Task: estimate the DFT (r2SCAN) result for MAX-phase CGeV2 (remark: without LO-TO splitting).
Answer: top optical phonon 665 cm-1

Task: estimate the hybrid DFT (HSE06) result for CuAl2-type NiZr2.
Answer: energy of formation -0.3 eV/atom
In experiments on it, the formation enthalpy is -93.5 kJ/mol (by direct synthesis calorimetry).